We ran mTASK on Ga2Se3 in Imm2 (on the lattice of Ga2S3) and found that its calculated min. direct gap is 2.193 eV. Measurements on unstrained Ga2Se3 (α, sphalerite, F-43m) find a smallest direct gap of 2.1 eV. When VSnS3Se in Pm is calculated with r2SCAN+D3(BJ), the mean density of states in a window of roughly ±0.2 eV centred on EF is 0.353 states/eV per atom, the spin polarization near the Fermi level is 74.31 % and the largest single-site spin moment (m_max) is 1.216 μB. We ran r2SCAN on YCuZnAl in R3m (constrained to the CaCuZnAl lattice) and found that its mean density of states in a window of roughly ±0.2 eV centred on EF is 0.515 states/eV per atom, its mean Fermi velocity ⟨vF⟩ is 5.280 10⁵ m/s, its polarization-averaged intraband plasma energy is 4.825 eV, its ħω_p,ab is 5.262 eV, its Drude plasma energy ħω_p along the c axis is 3.804 eV and its orientation-averaged ρλ product is 14.62 10⁻¹⁶ Ω m². We ran HSE06 on BeZnSeTe in P3m1 (at 0.5 GPa) and found that its calculated band gap is 2.33 eV. When AgAlS2 in P-4m2 is calculated with r2SCAN, the cell volume per atom is 21.2 Å³ per atom. As measured, AgAlS2 (P3m1) has a volume of 18.14 Å³/atom (diffraction). When Ca2Sn2SiP in P4mm is calculated with PET-MAD-S 1.6 (machine-learned potential), the E_f is -0.50 eV per atom. When Sr2P2O2S3 in C2/m is calculated with r2SCAN (remark: doubtful), the electron effective mass is 0.39 mₑ. When SnC in P42/mnm (uniaxial [001] strain of +1%, laterally clamped) is calculated with rev-vdW-DF2, the E(ε) − E(0) is 1.304 meV/atom and the axial stress under uniaxial loading (tensile positive) is 2.561 GPa.